Q: What does HSE06 hybrid DFT give for ScTl₂BiSe₄ (P2/m)?
A: The calculated widest band gap in the vicinity of the Fermi level is 0.838 eV and the calculated HOMO-LUMO energy gap ΔEHL is 0.838 eV.

Task: estimate the M08-SO result for In7Te10 (R32).
Answer: calculated widest band gap in the vicinity of the Fermi level 3.436 eV and calculated HOMO-LUMO energy gap ΔEHL 3.436 eV

Q: What does HSE06 hybrid DFT give for Sr3CaSe4 (Pm-3m)?
A: The calculated widest band gap in the vicinity of the Fermi level is 3.012 eV and the calculated HOMO-LUMO energy gap ΔEHL is 3.012 eV.

Task: estimate the r2SCAN meta-GGA result for YAlCO (P6₃mc).
Answer: calculated widest band gap in the vicinity of the Fermi level 1.674 eV and calculated HOMO-LUMO energy gap ΔEHL 1.674 eV

Task: estimate the DD-r2SCANH result for the V_Ag⁰ defect (3-fold site) in Ag₃PtF₇ (Cm) (33 atoms per supercell).
Answer: calculated widest band gap in the vicinity of the Fermi level 2.659 eV, calculated HOMO-LUMO energy gap ΔEHL 1.598 eV, total spin moment per cell 1 μ_B and largest single-site spin moment (m_max) 0.485 μ_B

Q: What does HSE06 hybrid DFT give for the Te_In⁰ defect in BaIn₂Te₄ (I422) (28 atoms per supercell) (remark: doubtful)?
A: The calculated widest band gap in the vicinity of the Fermi level is 0.515 eV and the calculated HOMO-LUMO energy gap ΔEHL is 0.515 eV.

Task: estimate the HSE06 hybrid DFT result for the Al_Hg defect in Hg₂As₃Br (C2/c) (1/12 substitution).
Answer: calculated widest band gap in the vicinity of the Fermi level 1.357 eV and calculated HOMO-LUMO energy gap ΔEHL 0.000 eV

Q: What does HSE06 hybrid DFT give for NaGeP (P3m1)?
A: The calculated widest band gap in the vicinity of the Fermi level is 1.228 eV and the calculated HOMO-LUMO energy gap ΔEHL is 1.228 eV.

Task: estimate the DD-r2SCANH result for S substituting for O (next to 1 Bi and 2 Mg) in MgBi2O4 (C2/m) (1 in 16).
Answer: calculated widest band gap in the vicinity of the Fermi level 3.554 eV and calculated HOMO-LUMO energy gap ΔEHL 3.554 eV

Task: estimate the rVV10 result for the Ir_Sb defect (next to 6 Se) in Sb₂Se₂Te (R3m) (1/14 substitution).
Answer: calculated widest band gap in the vicinity of the Fermi level 0.212 eV and calculated HOMO-LUMO energy gap ΔEHL 0.212 eV

Task: estimate the CAM-B3LYP result for double perovskite Sr₂CoTeO₆.
Answer: calculated widest band gap in the vicinity of the Fermi level 6.320 eV, calculated HOMO-LUMO energy gap ΔEHL 6.320 eV and largest single-site spin moment (m_max) 2.697 μ_B
Experiment gives it an ordered moment of 2.25 μB (for Co, 4 K, neutron powder diffraction).

Task: estimate the PBEsol+U result for ZnSiO₃ ilmenite.
Answer: calculated widest band gap in the vicinity of the Fermi level 4.051 eV and calculated HOMO-LUMO energy gap ΔEHL 4.051 eV